DFT results

According to r²SCAN+rVV10, graphite (C) (P63/mmc) has a dω_max/dP of 6.6 cm-1/GPa, a mode gamma of the highest-energy phonon of 0.16, a lowest Grüneisen parameter among modes from 50 cm-1 upward of -0.05 and a volumetric elastic modulus of 38 GPa. Experiment gives it a bulk modulus of 33 GPa (graphite, 298 K).
At the r²SCAN+U level, InCr2VO6 (R3) shows a dω_max/dP of 4.9 cm-1/GPa, a mode gamma of the highest-energy phonon of 1.57, a lowest Grüneisen parameter among modes from 50 cm-1 upward of 0.47 and a volumetric elastic modulus of 212 GPa.
At the r2SCAN level, C<sub>3</sub>GeTi<sub>4</sub> MAX phase shows a dω_max/dP of 3.6 cm-1/GPa, a mode gamma of the highest-energy phonon of 1.04, a lowest Grüneisen parameter among modes from 50 cm-1 upward of 1.03 and a volumetric elastic modulus of 200 GPa.
According to r2SCAN, NbNiB2 (Pnma) has a dω_max/dP of 4.2 cm-1/GPa, a mode gamma of the highest-energy phonon of 1.60, a lowest Grüneisen parameter among modes from 50 cm-1 upward of 1.29 and a volumetric elastic modulus of 285 GPa.
At the r2SCAN level, Cu<sub>2</sub>GeMgSe<sub>4</sub> (I-42m) shows a dω_max/dP of 5.9 cm-1/GPa, a mode gamma of the highest-energy phonon of 1.29, a lowest Grüneisen parameter among modes from 50 cm-1 upward of -2.2 and a volumetric elastic modulus of 63 GPa.
At the r²SCAN+rVV10 level, ZrTe4 (P4/mcc) shows a dω_max/dP of 4.1 cm-1/GPa, a mode gamma of the highest-energy phonon of 0.58, a lowest Grüneisen parameter among modes from 50 cm-1 upward of -0.2 and a volumetric elastic modulus of 31 GPa.
According to r2SCAN, AsCuF<sub>7</sub> (Imma) has a dω_max/dP of 0.3 cm-1/GPa, a mode gamma of the highest-energy phonon of 0.00 and a volumetric elastic modulus of 9.9 GPa.
According to r2SCAN, strontium hafnate (Imma) has a dω_max/dP of 5.8 cm-1/GPa, a mode gamma of the highest-energy phonon of 1.18, a lowest Grüneisen parameter among modes from 50 cm-1 upward of 0.03 and a volumetric elastic modulus of 167 GPa.
According to r2SCAN, CCa<sub>2</sub>F<sub>2</sub>O<sub>3</sub> (Pbcn) has a dω_max/dP of 6.4 cm-1/GPa, a mode gamma of the highest-energy phonon of 0.31 and a volumetric elastic modulus of 75 GPa.
At the r2SCAN level, yttrium platinum borocarbide (I4/mmm) shows a dω_max/dP of 6.8 cm-1/GPa, a mode gamma of the highest-energy phonon of 1.08, a lowest Grüneisen parameter among modes from 50 cm-1 upward of 0.81 and a volumetric elastic modulus of 217 GPa.
At the r2SCAN level, BiCrO4F (C2/m) shows a dω_max/dP of 2.2 cm-1/GPa, a mode gamma of the highest-energy phonon of 0.12 and a volumetric elastic modulus of 53 GPa.
According to r²SCAN+rVV10, hexagonal mercuric oxide has a dω_max/dP of -3.6 cm-1/GPa, a mode gamma of the highest-energy phonon of -0.29, a lowest Grüneisen parameter among modes from 50 cm-1 upward of -0.69 and a volumetric elastic modulus of 46 GPa. As measured, HgO (Pnma) has a bulk modulus of 44 GPa (powder, high-pressure X-ray diffraction).